Calculated properties

[HSE06] InGa5P2As4 in Cm, monoclinic, neutral As vacancy (site 4 of 4), 36-atom cell: calculated widest gap near the Fermi level = 0.593 eV, calculated gap between filled and empty levels = 0.000 eV
[r2SCAN+D3(BJ)] Nb2AgF12 in P-1, triclinic, sheet, 2 layers: work function = 8.65 eV
[BEEF-vdW] YFe4P12 in Im-3, Se substituting for P, 4.17% Se: density of states within about 0.4 eV of the Fermi level = 0.495 states/eV per atom
[HSE06] ordered Cd0.5Hg0.5Se in Cm, monoclinic, (010) slab, 10.8 Å film: ionization energy = 5.96 eV
[r2SCAN+D3(BJ)] ordered Hf0.2Zr0.8Se2 in C2/m, monoclinic, neutral Se interstitial, 30-atom cell, from the pure elements: defect formation energy = 1.51 eV
[r2SCAN] Ti2WMoTe8 in Pmm2, orthorhombic: density of states within about 0.4 eV of the Fermi level = 0.625 states/eV per atom
[HSE06] Au6InSn3 in Cmc2_1, orthorhombic: density of states within about 0.4 eV of the Fermi level = 0.304 states/eV per atom
[PBEsol] TiPd4 in I4/m, tetragonal, neutral Ti vacancy, 30-atom cell, Pd-rich: defect formation energy = 1.03 eV
[PBEsol] CsNa2CuS2 in I4/mmm, tetragonal: calculated band gap = 1.99 eV
[r2SCAN] kotulskite (palladium monotelluride) in P6_3/mmc, hexagonal: density of states within about 0.2 eV of the Fermi level = 0.473 states/eV per atom, mean Fermi velocity = 5.960 10⁵ m/s
[PBEsol] Nb2Cu, (001) film, about 9 Å thick, with Zr for the outermost Nb: density of states within about 0.2 eV of the Fermi level = 1.050 states/eV per atom
[HISS] ScZrPSe in R3m, rhombohedral, (11-20) slab, 3.7 Å film (remark: doubtful: it includes the strain energy of another functional's geometry): surface energy = 1.21 J/m2
[PET-OMat-S (machine-learned potential)] HfZr2Cr2N5 in C2/m, monoclinic, (100) slab, 10.4 Å film: surface energy = 1.33 J/m2
[rVV10] NbSn2S4Se2 in C2/m, monoclinic: density of states within about 0.2 eV of the Fermi level = 0.320 states/eV per atom, shear modulus (Hill average) = 20.18 GPa, Young's modulus (Hill average) = 51.03 GPa, Poisson's ratio (Hill average) = 0.264
[PET-OMat-S (machine-learned potential)] Sc3RuCo2Sn3 in P-62m (remark: without LO-TO splitting): top optical phonon = 253 cm-1
[HSE06] IrCo in P-3m1, trigonal, (10-10) slab, 6.9 Å film (remark: doubtful: it includes the strain energy of another functional's geometry): surface energy = 2.24 J/m2
[r2SCAN+SOC] Sc2Al3Ge2 in C2/m, (100) surface, 4.8 Å film (remark: doubtful: it includes the strain energy of another functional's geometry): surface energy = 1.25 J/m2
[optB86b-vdW] MgSc2Au2 in P4/mbm, tetragonal, (100) slab, 19.1 Å film (remark: doubtful: it includes the strain energy of another functional's geometry): surface energy = 1.59 J/m2
[r2SCAN] HfZrPdS6 in P1, triclinic (remark: doubtful: it includes the strain energy of another functional's geometry): energy of mixing from Zr2PdS6 and Hf2PdS6 in the P-1 structure = -0.241 meV/atom
[r2SCAN+D4+SOC] Ba8AuIn2 in C2/m, monoclinic, (001) slab, 22.7 Å film: density of states within about 0.2 eV of the Fermi level = 1.000 states/eV per atom
[HSE06] tetragonal spinel ZnV2O4, substitutional Cd impurity at the vanadium site, 1 in 8 (remark: not the ground state): density of states within about 0.4 eV of the Fermi level = 0.002 states/eV per atom, net spin moment of the cell = 13 μB, largest spin moment on one atom = 1.672 μB
[BLYP] LiIrBi2O6 in R3, rhombohedral, substitutional Si impurity at the Bi site (site 2 of 2), 1 in 6 (remark: doubtful: it includes the strain energy of another functional's geometry): substitution energy = -1.71 eV
[rMS-RPBEl] Ga4BP5 in R3m, (11-20) surface, 3.7 Å film (remark: doubtful: it includes the strain energy of another functional's geometry): surface energy = 0.39 J/m2
[SevenNet-0 (machine-learned potential)] burnt lime: shear modulus (Hill average) = 68.69 GPa, Young's modulus (Hill average) = 168.9 GPa, elastic constant C11 = 194.6 GPa, elastic constant C12 = 58.64 GPa, elastic constant C44 = 69.18 GPa, Poisson's ratio (Hill average) = 0.229; vs lab value: shear modulus = 80.59 GPa (lime, 298 K), Young's modulus = 181 GPa (polycrystal, 273 K), C11 = 226 GPa, C12 = 60 GPa (lime, single crystal, 298 K), C44 = 80.6 GPa (298 K, quoted from Dragoo and Spain), Poisson's ratio = 0.21 (lime)
[HSE06+D3(BJ)] HfZrTaTeSe5 in Cm: volume = 23.2 Å³/atom
[PET-OMat-S (machine-learned potential)] Mn3Co4Si in I4/mmm, tetragonal, substitutional Al impurity at the Si site, 1 in 4: substitution energy = 0.33 eV
[PBEsol] indium monoantimonide in Cmcm, orthorhombic, substitutional Mn impurity at the In site (site 1 of 2), 16.7% Mn (remark: doubtful: it relaxed to a cell whose proportions differ from the given one's by over 8%): density of states within about 0.4 eV of the Fermi level = 0.440 states/eV per atom, spin polarisation near the Fermi level = -2.88 %, net spin moment of the cell = 4.037 μB, largest spin moment on one atom = 4.090 μB
[PBEsol] Rb2NaHgF6 in I4/m, tetragonal (remark: without LO-TO splitting): top optical phonon = 433 cm-1
[PBEsol] Pb4Sn3S5Se2 in Cm, monoclinic, neutral S on the Pb site (site 1 of 4), 42-atom cell, from the pure elements: defect formation energy = 2.03 eV
[MS1] Ca2MnBr6, neutral Mn-on-Ca antisite in a sheet, 27-atom cell: net spin moment of the cell = 20 μB, largest spin moment on one atom = 4.562 μB
[r2SCAN] BaPdO3 in P6_3mc, hexagonal, (11-20) slab, 5.7 Å film: ionization energy = 4.82 eV
[HSE06] PdAu3In2 in C2/m, monoclinic, (100) slab, 17.8 Å film: density of states within about 0.2 eV of the Fermi level = 0.267 states/eV per atom